Simulation summary

PaOI (C2/m)
functional: HSE06
highest Pa on-site moment magnitude within atom-centered spheres: 0.74 μB

V2FeK3O8 (P-3m1)
functional: HSE06
highest Fe on-site moment magnitude within atom-centered spheres: 4.09 μB

iron tungstate (Pbcn)
functional: HSE06
highest Fe on-site moment magnitude within atom-centered spheres: 3.47 μB
measured: FeWO4 (P2/c): ordered moment 4.75 μB (for Fe, 30 K, neutron powder diffraction)

Ti2NaCl6 (C2/m)
functional: HSE06
highest Ti on-site moment magnitude within atom-centered spheres: 1.18 μB